| formula | symmetry | system | method | remark | mean atomic volume [Å³ per atom] | measured |
|---|---|---|---|---|---|---|
| V3Fe2 | P4/mmm | - | PET-OMat-S (machine-learned potential) | - | 12.2 | - |
| GeSi10C5 | P3m1 | at 4 GPa | GFN1-xTB (tight binding) | - | 13.3 | - |
| BaTiF6 | R-3m | - | GGA-PBEsol | - | 14.1 | - |
| monoclinic P3Te2S2 | C2/m | - | PET-MAD-S 1.6 (machine-learned potential) | - | 23.8 | - |
| rhombohedral HfZn3Ga3 | R-3m | -0.5% biaxial strain parallel to (0001) | GGA-PBEsol | - | 17.3 | - |
| rhombohedral Fe3CoSi4 | R3 | +1.2% biaxial strain parallel to (0001) | MACE-MPA-0 (machine-learned potential) | - | 10.8 | - |
| Au8In3Sn | R3m | - | LDA | - | 19.4 | - |
| monoclinic Mg2SnO4 (magnesium orthostannate) | C2/m | uniaxially strained by +1.5% along [100] | GGA-PBEsol | - | 11.5 | - |
| UPd2Ge2 | I4/mmm | - | GGA-PBEsol | not the ground state | 17.5 | - |
| PbBPO5 | P3121 | - | r²SCAN | - | 11.9 | volume = 11.55 Å³/atom (diffraction) |
| trigonal LaGeTe3 | P-31m | - | r2SCAN+D3(BJ) | - | 36.9 | - |
| monoclinic PtNb2Te6 | C2/m | - | LDA | - | 25.1 | - |